At the r²SCAN+rVV10 level, Sm2Se2S [Pnma] shows a shear modulus of 43 GPa and a Young's modulus of 109 GPa.
According to r²SCAN+rVV10, Cs$_6$BaBr$_8$ [R$\bar{3}$] has a shear modulus of 5 GPa and a Young's modulus of 13 GPa.
At the DFT-r2SCAN level, Zn$_2$GeSiSb$_4$ [I$\bar{4}$] shows a shear modulus of 33 GPa and a Young's modulus of 83 GPa.
At the r²SCAN+rVV10 level, Pr2ZnBi4 [P-4m2] shows a shear modulus of 31 GPa and a Young's modulus of 80 GPa.
According to DFT-r2SCAN, Fe$_5$Co$_2$ [C2/m] has a shear modulus of 102 GPa and a Young's modulus of 260 GPa.
According to DFT-r2SCAN, Mn3Sn2Ge [P6/mmm] has a shear modulus of 65 GPa and a Young's modulus of 159 GPa.
According to DFT-r2SCAN, Hg2SnSiP4 [I-4] has a shear modulus of 37 GPa and a Young's modulus of 96 GPa.
According to DFT-PBEsol, Sc$_3$AlN$_2$ [P6$_3$/mmc] has a shear modulus of 96 GPa and a Young's modulus of 232 GPa.
At the r²SCAN+rVV10 level, Na$_2$SO$_3$ [P$\bar{3}$] shows a shear modulus of 25 GPa and a Young's modulus of 64 GPa.
At the r²SCAN+rVV10 level, MnNiSi2 [P21] shows a shear modulus of 113 GPa and a Young's modulus of 284 GPa.
At the DFT-r2SCAN level, Sc$_4$Pb$_2$C [I4/mmm] shows a shear modulus of 50 GPa and a Young's modulus of 125 GPa.
According to DFT-r2SCAN, Ca$_5$Ti$_2$N$_6$ [C2/c] has a shear modulus of 39 GPa and a Young's modulus of 102 GPa.
According to DFT-r2SCAN, BaAg$_2$Zn$_3$ [Cmcm] has a shear modulus of 17 GPa and a Young's modulus of 46 GPa.
According to DFT-r2SCAN, Zr$_3$AlC [Cmcm] has a shear modulus of 94 GPa and a Young's modulus of 228 GPa.
According to DFT-r2SCAN, U3HfN4 [P2/c] has a shear modulus of 88 GPa and a Young's modulus of 229 GPa.
At the DFT-r2SCAN level, Sm8Pd7TlSb16 [I-4m2] shows a shear modulus of 30 GPa and a Young's modulus of 80 GPa.
At the r²SCAN+rVV10 level, AlN shows a shear modulus of 132 GPa and a Young's modulus of 328 GPa. When it is measured, the shear modulus is 131 GPa and the Young's modulus is 320 GPa (295 K, ultrasonic pulse-echo overlap).
According to DFT-r2SCAN, Sr2ZnSn3 [P63/mmc] has a shear modulus of 28 GPa and a Young's modulus of 68 GPa.
According to DFT-r2SCAN, Mn$_2$GaB$_2$ [Cmmm] has a shear modulus of 106 GPa and a Young's modulus of 253 GPa.
At the r²SCAN+rVV10 level, BiIn$_3$S$_4$ [Cc] shows a shear modulus of 16 GPa and a Young's modulus of 42 GPa.
At the r²SCAN+rVV10 level, Sc4Te5 [I4/m] shows a shear modulus of 37 GPa and a Young's modulus of 91 GPa.
At the r²SCAN+rVV10 level, La$_3$GaO$_6$ [Cmc2$_1$] shows a shear modulus of 47 GPa and a Young's modulus of 127 GPa.
At the DFT-r2SCAN level, LaNi$_2$ZnAl$_4$ [Immm] shows a shear modulus of 58 GPa and a Young's modulus of 146 GPa.
According to r²SCAN+rVV10, Ag2ZnSnS4 [I-4] has a shear modulus of 15 GPa and a Young's modulus of 43 GPa.
At the DFT-r2SCAN level, Pd$_2$CuSn [Pmma] shows a shear modulus of 32 GPa and a Young's modulus of 90 GPa.
At the DFT-r2SCAN level, pyrochlore Y$_2$Zr$_2$O$_7$ shows a shear modulus of 96 GPa and a Young's modulus of 245 GPa.
At the r²SCAN+U level, orthorhombic Sc$_2$Mo$_3$O$_{12}$ shows a shear modulus of 24 GPa and a Young's modulus of 58 GPa.
At the DFT-r2SCAN level, Li$_7$MnTa$_8$O$_{24}$ [C2/m] shows a shear modulus of 50 GPa and a Young's modulus of 132 GPa.
According to r²SCAN+U, NiV2Te2O10 [P-1] has a shear modulus of 56 GPa and a Young's modulus of 133 GPa.
At the DFT-r2SCAN level, ThPd$_5$Au$_2$ [I4/mmm] shows a shear modulus of 45 GPa and a Young's modulus of 124 GPa.
According to r²SCAN+rVV10, Zn$_2$Ge$_2$SbAs$_3$ [C2] has a shear modulus of 40 GPa and a Young's modulus of 101 GPa.
At the DFT-r2SCAN level, CaAg$_{24}$Mg$_7$F$_{48}$ [P$\bar{1}$] shows a shear modulus of 17 GPa and a Young's modulus of 46 GPa.